compound & space group & theory & result & lab value \\
\hline
iron thiophosphate & C2/m, monoclinic & r²SCAN & cell parameter a 5.894 Å; cell length b 10.346 Å; c lattice constant 6.941 Å; crystallographic angle β 106.49 ° & a = 5.95 Å (on the paper's own axes) \\
RuO2 & Pa-3 & r2SCAN+D4 & cell parameter a 4.838 Å & a = 4.859 Å (time-of-flight neutron powder diffraction) \\